Calculated properties

Formula & Symmetry & Case & experiment & Functional & Remark & Result \\
\hline
ScAlN2 & R3m & +1.6% uniaxial strain along [1-100], other dimensions held & - & DFT-PBEsol & - & strain energy 2.522 meV/atom; uniaxial stress (tension positive) 4.303 GPa \\
antifluorite Rb2S & Fm-3m & +2.25% uniaxial strain along [001] & - & DFT-PBEsol & - & K$_0$ 17 GPa \\
MgGeN$_2$ & P3m1 & - & - & DFT-PBEsol & - & elastic constant C$_{33}$ 276.8 GPa; elastic constant C$_{44}$ 54.61 GPa; ν (Hill average) 0.279; longitudinal sound speed in the polycrystalline material 7.340 km/s; S-wave velocity of the polycrystalline material 4.066 km/s; elastic-constant Debye temperature T$_D$ 589.5 K \\
alpha-Li$_2$O & - & - & - & DFT-PBEsol & - & harmonic mean of the directional hole effective masses 1.336 m₀ \\
wurtzite ZnTe & P63mc & -3.6% biaxial strain in the (0001) plane & unstrained ZnTe (P63mc): volume = 27.59 Å³/atom (diffraction) & PET-MAD-S 1.6 (machine-learned potential) & - & V/N 27.0 Å³/atom \\
rhombohedral KNbO3 & R3m & - & KNbO3 (orthorhombic, Amm2): thermal conductivity = 4 W/(m K) & DFT-PBEsol & - & lowest Γ-point phonon frequency excluding acoustic modes (imaginary reported as negative) 179.3 cm-1; average lattice thermal conductivity at 300 K 8.183 W/(m·K); in-plane (⊥ c) lattice thermal conductivity at 300 K 8.269 W/(m·K); κ$_L$,c(300 K) 8.013 W/(m·K); directionally averaged lattice thermal conductivity at 300 K without isotope scattering 8.230 W/(m·K) \\
alpha-MoB$_2$ & P6/mmm & at 20 GPa & - & DFT-PBEsol & without LO-TO splitting & ω$_{max}$(Γ) 920 cm-1 \\
cubic diamond (C) & - & at 16 GPa & C (diamond, Fd-3m) at ambient pressure: highest zone-centre phonon = 1332 cm⁻¹ (single crystal, T2g, Raman) & DFT-PBEsol & without LO-TO splitting & ω$_{max}$(Γ) 1353 cm-1 \\
Au-Cu-In compound AuCu$_2$In & P-3m1 & - & - & PET-MAD-S 1.6 (machine-learned potential) & - & V/N 16.1 Å³/atom \\
zinc-blende ZnS & - & at 5 GPa & ZnS (β, F-43m) at ambient pressure: band gap = 3.6 eV (0 K) & rSCAN & - & calculated direct band gap 2.981 eV \\
TiNi2Zr & Fm-3m & on the lattice of TiNi2Al & - & DFT-r2SCAN & - & lowest Γ-point phonon frequency excluding acoustic modes (imaginary reported as negative) 115.0 cm-1 \\
AgScO$_2$ (silver scandium oxide) & P6$_3$/mmc & on the lattice of AgGaO2 & - & DFT (LDA) & - & harmonic mean of the directional hole effective masses 0.738 m₀ \\